Computed values

Crystal  Symmetry  Theory  Bulk modulus [GPa]  experiment
CsAlTi2O6  P-1, No. 2  r²SCAN+rVV10  87  -
otavite (cadmium carbonate)  R-3c, No. 167  r²SCAN+rVV10  111  bulk modulus = 98 GPa (powder, 295 K, X-ray P-V data to 7.3 GPa)
Mg2RuZn  Fm-3m, No. 225  r2SCAN  97  -
Ho3Al10  Immm  PBE  77  -